Calculations on La2NCl [R-3m] with HSE06 yield an atomic volume of 21.8 Å³ per atom. Calculations on ordered Ge0.125Si0.875 [P-4m2] with PBEsol (remark: without LO-TO splitting) yield an ω_max(Γ) of 500 cm⁻¹. Calculations on Al3Ba2Sn [Pmm2] with N12 yield a formation energy per atom of -0.24 eV per atom. Experimentally, MnPd (P4/mmm) has a band gap of 0 eV (metallic, no gap). Calculations on B2 MnPd [Pm-3m] with PBEsol+SOC (remark: not the ground state) yield a theoretical E_gap of 0.00 eV. With rVV10, we obtain for AgNaRb2Se4Ti [C222] a conduction-band effective mass of 1.28 m₀. Calculations on CoNiPtSc3 [I4/mmm] with r2SCAN (remark: doubtful) yield a formation energy per atom of -0.75 eV per atom. Calculations on ReRh2 [Immm] with PBEsol yield a v_t (polycrystal) of 3.498 km s⁻¹ and a Debye temperature from elastic constants of 483.2 K. With PBEsol+D3(BJ)-ATM+SOC, we obtain for AgCsPo [P4/nmm] (biaxially strained by +1% in the (001) plane) a theoretical E_gap of 0.00 eV. Calculations on AlFeGe [P4/nmm] (+6.75% shear deformation between [110] and [001]) with PBEsol yield a near-Fermi-level density of states (DOS, window half-width ≈ 0.2 eV) of 0.627 states/eV per atom, a strain energy E_s of 12.10 meV/atom and a shear stress of 4.146 GPa. With PBEsol, we obtain for MgZr3N [Pmmm] (at 12 GPa) a near-Fermi-level density of states (DOS, window half-width ≈ 0.2 eV) of 0.604 states/eV per atom. As measured, NiSi (Pnma) has a volume of 12.10 Å³/atom (diffraction). With GFN1-xTB (tight binding), we obtain for MnP-type NiSi [Pnma] (remark: doubtful: it relaxed to a cell whose proportions differ from the given one's by over 8%) an atomic volume of 13.9 Å³ per atom. Calculations on HfRuCuSi2 [I-4m2] (+2.25% biaxial strain in the (001) plane) with HSE06 yield a near-Fermi-level density of states (DOS, window half-width ≈ 0.2 eV) of 0.508 states/eV per atom, a strain energy E_s of 11.40 meV/atom and an average of the two in-plane principal stresses (tension taken as positive) of 5.350 GPa. Calculations on InSr4Zn [P4/mmm] (under uniaxial strain of +1.2% in the [001] direction) with SevenNet-0 (machine-learned potential) yield a strain energy E_s of 0.367 meV/atom and a longitudinal stress in uniaxial tension (+) or compression (−) of 0.238 GPa. Calculations on AlB3P4 [Cm] (biaxially strained by +0.8% in the (010) plane) with PBEsol yield a strain energy E_s of 1.822 meV/atom and an average of the two in-plane principal stresses (tension taken as positive) of 2.696 GPa. With PBEsol, we obtain for Ga3RuZn2 [R-3m] a bulk modulus B of 109 GPa. Calculations on Al2As2GaP [Imm2] with LDA yield an atomic volume of 21.6 Å³ per atom. With r2SCAN, we obtain for Be2BiLi2P [P4mm] a conduction-band effective mass of 0.31 m₀. With PET-OMat-S (machine-learned potential), we obtain for Co3Ge4La2Mn [C222] a formation energy per atom of -0.56 eV per atom. With r2SCAN+SOC, we obtain for Ag2PbTe4Zn [I-4] (remark: doubtful: it includes the strain energy of another functional's geometry) a formation energy per atom of -0.22 eV per atom. With BLYP, we obtain for MgNi2Ga [P4/mmm] (on the lattice of MgPt2Ga) a theoretical E_gap of 0.00 eV. Calculations on Al3Bi3GaP [Cm] with PBEsol yield an atomic volume of 28.6 Å³ per atom. Calculations on ordered AlAs0.8Sb0.2 [I-4m2] with optB88-vdW (remark: doubtful) yield a harmonic mean of the directional hole effective masses of 0.252 m₀. With PBEsol, we obtain for ordered Mg0.75Zn0.25Se [R-3m] a bulk modulus B of 69 GPa. Calculations on CaIr2SiGe [I4mm] with LAK yield a formation energy per atom of -0.86 eV per atom. With evGW@r2SCAN, we obtain for K2STe2Zn2 [C2/m] a theoretical E_gap of 3.28 eV. Calculations on ordered Mo0.75W0.25N [P-6m2] (under uniaxial strain of -0.8% in the [11-20] direction) with PET-OMat-S (machine-learned potential) (remark: without LO-TO splitting) yield an ω_max(Γ) of 610 cm⁻¹. With PBEsol, we obtain for AsAuSn [P3m1] an atomic volume of 21.4 Å³ per atom. Calculations on AgAu4In3Sr4 [P1] with LDA (remark: doubtful: it includes the strain energy of another functional's geometry) yield a formation energy per atom of -0.62 eV per atom. With HSE06, we obtain for CdPb4Te5 [I4/mmm] a calculated density of 7.846 g cm⁻³, a mean nearest-neighbour (NN) spacing of 3.112 Å, a lattice parameter a of 4.573 Å, a cell parameter along the c axis of 31.96 Å and an average distance from the Cd site to its 6 nearest neighbors of 3.154 Å. With RPA@r2SCAN, we obtain for CaCdSe2 [R-3m] a formation energy per atom of -1.44 eV per atom. With r2SCAN, we obtain for As4GaIn4Sb [R3m] (with the lattice vectors of In4GaP4Sb) a mean nearest-neighbour (NN) spacing of 2.542 Å and an average distance from the As site to its 4 nearest neighbors of 2.551 Å. With PET-OMat-S (machine-learned potential), we obtain for Cr3FeMo2 [R-3m] (uniaxial ε_[11-20] = +3%, ε_⊥ = 0) (remark: without LO-TO splitting) an ω_max(Γ) of 349 cm⁻¹.